First-principles data

| formula | space group | case | experiment | theory | volume [Å³ per atom] |
|---|---|---|---|---|---|
| CrNb3S6 | P6322 | spins ferromagnetic | - | PBEsol | 16.8 |
| orthorhombic indium monosulfide | - | - | volume 23.29 Å³/atom (diffraction) | PBEsol | 22.9 |
| HfZrTi<sub>2</sub>S<sub>8</sub> | P2/m | - | - | PBE+D3(BJ) | 19.9 |
| HfZrTi<sub>2</sub>O<sub>8</sub> | C222 | - | - | r2SCAN | 12.8 |